compound, symmetry, system, method, remark, result, experimental value
Mo2O2ICl7, P1, "(100) biaxial strain, ε = -1.5%", r2SCAN+rVV10, -, longest distance from O to its first shell of neighbours 1.706 Å; strain normal to the (100) plane 0.561 %, -
Zr2BiSb3, Fmm2, -, r²SCAN, -, density 8.381 g/cm³; mean distance to the nearest neighbour 2.955 Å; lattice constant a 6.278 Å; lattice constant b 9.849 Å; lattice constant c 9.698 Å; mean distance from the Zr site to its 10 nearest neighbours 3.083 Å, -
Mg2STe, Pmc21, -, LDA, -, formation energy -1.16 eV/atom, -
La2Ir3RhGe4, P-4m2, -, r2SCAN+rVV10, "doubtful: the k-mesh, or the interpolation on it, may be too coarse", density of states within about 0.2 eV of the Fermi level 0.532 states/eV per atom, -
Al2In4SbPAs4, Cm, -, DD-RSH-CAM+SOC, -, calculated band gap 0.86 eV, -
Ru3Ir2Co5, P3m1, -, PBEsol+DMFT, -, largest lasting moment of a d shell in the paramagnet 0.851 μB; largest instantaneous moment of a d shell 1.642 μB; mass enhancement of the quasiparticles 1.991, -
URuGa5, P4/mmm, applied [110]–[001] shear of +3.6%, HSE06, not the ground state, density of states within about 0.2 eV of the Fermi level 0.321 states/eV per atom; spin polarisation near the Fermi level -17.16 %; largest spin moment on one atom 1.841 μB, -
layered perovskite Sr2RuO4, -, -, MS1, -, volume 13.8 Å³/atom, volume 13.56 Å³/atom (diffraction)